First-principles data

Compound & Symmetry & Theory & Remark & Top optical phonon [cm-1] & experimental value \\
\hline
rhombohedral BiSbTe3 & R3m & PBE+D3 & without LO-TO splitting & 157 & BiSbTe3 (alloy, R-3m): highest zone-centre phonon 155.5 cm⁻¹ (Raman) \\